Relaxed structures from a DFT study of Re on Sn's site in SnO2 (P42/mnm)

They can include metastable forms and reference structures, such as a clean host or a free molecule. Learned potentials proposed many of the starting structures, and made any amorphous part.

A periodic cell (O48ReSn23, charge +1, net moment 2 μB), relaxed in DD-RSH-CAM with forces of up to 0.26 eV/Å left:
72
Lattice="9.5187 0 0 0 9.5187 0 0 0 9.6027" pbc="T T T"
O 8.63 0.889 1.513
O 0.894 8.626 1.524
O 3.823 0.911 1.592
Sn 2.377 2.375 1.612
Sn 7.131 2.388 1.59
O 0.912 3.821 1.592
O 5.675 3.845 1.593
O 3.845 5.674 1.592
O 8.609 5.696 1.592
Sn 2.388 7.132 1.593
Sn 7.145 7.142 1.612
O 5.699 8.608 1.591
Sn 4.761 -0.001 3.196
O 6.238 1.449 3.187
O 1.451 1.451 3.195
O 3.297 3.296 3.199
O 8.07 3.281 3.187
Sn 0.002 4.758 3.196
Sn 4.76 4.76 3.2
O 1.452 6.235 3.189
O 6.224 6.223 3.199
O 3.285 8.068 3.189
O 8.069 8.068 3.195
Sn 0.003 9.516 3.202
O 3.844 0.921 4.799
O 8.602 0.918 4.798
Sn 2.381 2.38 4.8
Sn 7.14 2.38 4.799
O 0.922 3.843 4.8
O 5.682 3.838 4.799
O 3.839 5.681 4.8
O 8.598 5.675 4.799
Sn 2.381 7.139 4.801
Sn 7.14 7.139 4.8
O 0.919 8.601 4.802
O 5.676 8.597 4.8
Sn 4.76 0.001 6.404
Sn 9.517 0.002 6.397
O 1.452 1.45 6.405
O 6.236 1.451 6.41
O 3.297 3.296 6.401
O 8.069 3.284 6.41
Sn 0 4.76 6.404
Sn 4.761 4.759 6.399
O 1.45 6.237 6.413
O 6.224 6.223 6.401
O 3.283 8.069 6.413
O 8.07 8.068 6.405
O 3.821 0.911 8.008
Sn 2.376 2.377 7.988
Sn 7.132 2.387 8.007
O 0.911 3.823 8.008
O 5.675 3.845 8.007
O 3.846 5.674 8.007
O 8.609 5.698 8.008
Sn 2.389 7.13 8.009
Sn 7.143 7.144 7.988
O 5.697 8.608 8.008
O 8.626 0.893 8.076
O 0.89 8.629 8.087
Re 0.001 0 9.601
Sn 4.76 0 9.601
O 1.372 1.371 9.601
O 6.216 1.466 9.6
O 3.269 3.268 9.601
O 8.054 3.304 9.6
Sn 0.001 4.759 9.601
Sn 4.76 4.759 9.601
O 1.466 6.215 9.602
O 6.252 6.251 9.601
O 3.305 8.053 9.601
O 8.148 8.147 9.601

A periodic cell (O48ReSn23, net moment 3 μB), relaxed in DD-RSH-CAM:
72
Lattice="9.5187 0 0 0 9.5187 0 0 0 9.6027" pbc="T T T"
O 3.843 0.922 1.591
O 8.62 0.909 1.569
Sn 2.377 2.377 1.589
Sn 7.151 2.377 1.587
O 0.922 3.843 1.591
O 5.685 3.843 1.59
O 3.844 5.685 1.59
O 8.607 5.686 1.591
Sn 2.378 7.151 1.587
Sn 7.152 7.152 1.589
O 0.909 8.62 1.57
O 5.686 8.607 1.591
Sn 0.005 0.005 3.191
Sn 4.764 0.005 3.191
O 1.465 1.465 3.195
O 6.232 1.46 3.189
O 3.303 3.303 3.189
O 8.068 3.296 3.189
Sn 0.005 4.764 3.191
Sn 4.765 4.764 3.19
O 1.461 6.232 3.189
O 6.226 6.226 3.188
O 3.297 8.068 3.189
O 8.064 8.063 3.195
O 3.85 0.928 4.793
O 8.605 0.924 4.793
Sn 2.388 2.387 4.793
Sn 7.145 2.384 4.793
O 0.928 3.85 4.793
O 5.685 3.844 4.793
O 3.844 5.684 4.793
O 8.601 5.678 4.793
Sn 2.384 7.145 4.792
Sn 7.141 7.141 4.793
O 0.924 8.605 4.793
O 5.679 8.601 4.793
Sn 0.005 0.005 6.394
Sn 4.765 0.005 6.394
O 1.465 1.465 6.391
O 6.233 1.46 6.396
O 3.303 3.303 6.397
O 8.068 3.296 6.396
Sn 0.005 4.764 6.394
Sn 4.764 4.764 6.396
O 1.461 6.232 6.396
O 6.226 6.226 6.397
O 3.297 8.068 6.396
O 8.064 8.063 6.391
O 3.843 0.922 7.994
O 8.62 0.909 8.015
Sn 2.377 2.377 7.996
Sn 7.151 2.377 7.999
O 0.922 3.842 7.994
O 5.685 3.843 7.996
O 3.844 5.685 7.995
O 8.607 5.686 7.994
Sn 2.378 7.151 7.999
Sn 7.152 7.152 7.996
O 0.909 8.62 8.015
O 5.686 8.606 7.994
Re 0.005 0.005 9.594
Sn 4.765 0.005 9.594
O 1.446 1.446 9.594
O 6.223 1.466 9.594
O 3.297 3.297 9.594
O 8.063 3.306 9.594
Sn 0.005 4.764 9.594
Sn 4.765 4.764 9.594
O 1.466 6.223 9.594
O 6.232 6.232 9.594
O 3.306 8.063 9.594
O 8.083 8.083 9.594

A periodic cell (O48ReSn23, charge +1), relaxed in DD-RSH-CAM with forces of up to 0.11 eV/Å left:
72
Lattice="9.5187 0 0 0 9.5187 0 0 0 9.6027" pbc="T T T"
O 8.643 0.887 1.54
O 0.887 8.642 1.541
O 3.822 0.913 1.584
Sn 2.386 2.386 1.619
Sn 7.149 2.379 1.581
O 0.913 3.822 1.584
O 5.681 3.848 1.58
O 3.849 5.68 1.58
O 8.615 5.707 1.584
Sn 2.38 7.149 1.581
Sn 7.144 7.144 1.617
O 5.707 8.615 1.584
Sn 0.005 0.005 3.203
Sn 4.764 0.005 3.194
O 1.467 1.467 3.192
O 6.237 1.456 3.18
O 3.308 3.307 3.193
O 8.072 3.292 3.18
Sn 0.005 4.764 3.194
Sn 4.765 4.764 3.193
O 1.457 6.236 3.18
O 6.222 6.222 3.193
O 3.292 8.072 3.18
O 8.061 8.062 3.192
O 3.852 0.931 4.793
O 8.604 0.926 4.793
Sn 2.391 2.391 4.792
Sn 7.143 2.385 4.792
O 5.686 3.843 4.793
O 0.931 3.851 4.793
O 3.843 5.686 4.793
O 8.598 5.677 4.793
Sn 2.386 7.143 4.792
Sn 7.138 7.138 4.793
O 0.926 8.603 4.793
O 5.677 8.598 4.793
Sn 0.005 0.005 6.383
Sn 4.765 0.004 6.393
O 1.468 1.467 6.393
O 6.237 1.457 6.404
O 3.307 3.307 6.392
O 8.071 3.291 6.405
Sn 0.005 4.764 6.393
Sn 4.765 4.765 6.393
O 1.457 6.237 6.405
O 6.222 6.221 6.393
O 3.291 8.071 6.405
O 8.062 8.061 6.393
O 3.822 0.914 8.001
O 8.642 0.887 8.045
Sn 2.386 2.385 7.968
Sn 7.149 2.379 8.005
O 0.914 3.821 8.001
O 5.681 3.848 8.005
O 3.848 5.681 8.005
O 8.615 5.707 8.001
Sn 2.38 7.149 8.005
Sn 7.144 7.143 7.968
O 0.887 8.642 8.044
O 5.708 8.614 8.001
Re 0.006 0.004 9.593
Sn 4.765 0.005 9.593
O 1.337 1.336 9.594
O 6.221 1.465 9.594
O 3.256 3.256 9.594
O 8.064 3.307 9.594
Sn 0.005 4.765 9.593
Sn 4.765 4.764 9.593
O 1.465 6.221 9.594
O 6.273 6.272 9.594
O 3.308 8.064 9.594
O 8.192 8.192 9.594

A periodic cell (O48ReSn23, net moment 1 μB), relaxed in DD-RSH-CAM:
72
Lattice="9.5187 0 0 0 9.5187 0 0 0 9.6027" pbc="T T T"
O 3.838 0.919 1.589
O 8.627 0.91 1.579
Sn 2.372 2.373 1.593
Sn 7.157 2.372 1.587
O 0.919 3.839 1.591
O 5.685 3.843 1.586
O 3.844 5.685 1.586
O 8.61 5.69 1.59
Sn 2.371 7.156 1.586
Sn 7.157 7.156 1.593
O 0.903 8.619 1.58
O 5.691 8.61 1.59
Sn 0.005 0.005 3.193
Sn 4.764 0.005 3.192
O 1.469 1.468 3.198
O 6.23 1.462 3.188
O 3.305 3.304 3.186
O 8.066 3.3 3.189
Sn 0.005 4.764 3.192
Sn 4.765 4.764 3.189
O 1.462 6.229 3.189
O 6.224 6.224 3.186
O 3.299 8.067 3.188
O 8.06 8.061 3.198
O 3.852 0.929 4.793
O 8.605 0.924 4.793
Sn 2.391 2.39 4.793
Sn 7.144 2.384 4.792
O 5.685 3.844 4.793
O 0.93 3.851 4.793
O 3.844 5.685 4.793
O 8.6 5.677 4.793
Sn 2.385 7.144 4.792
Sn 7.138 7.138 4.793
O 0.924 8.605 4.793
O 5.677 8.599 4.793
Sn 0.005 0.005 6.392
Sn 4.765 0.005 6.394
O 1.47 1.468 6.388
O 6.23 1.462 6.397
O 3.305 3.304 6.399
O 8.066 3.299 6.396
Sn 0.005 4.764 6.394
Sn 4.765 4.764 6.396
O 1.463 6.229 6.396
O 6.225 6.224 6.399
O 3.299 8.066 6.397
O 8.06 8.06 6.387
O 3.838 0.919 7.995
O 8.627 0.91 8.005
Sn 2.372 2.373 7.993
Sn 7.157 2.372 7.999
O 0.92 3.838 7.995
O 5.686 3.843 7.999
O 3.844 5.685 7.999
O 8.61 5.69 7.995
Sn 2.372 7.156 7.999
Sn 7.157 7.155 7.993
O 0.902 8.619 8.005
O 5.692 8.61 7.996
Re 0.005 0.005 9.594
Sn 4.765 0.005 9.594
O 1.419 1.427 9.594
O 6.223 1.465 9.594
O 3.286 3.286 9.594
O 8.063 3.307 9.594
Sn 0.005 4.764 9.594
Sn 4.765 4.764 9.594
O 1.466 6.221 9.594
O 6.243 6.243 9.594
O 3.306 8.063 9.594
O 8.11 8.101 9.594
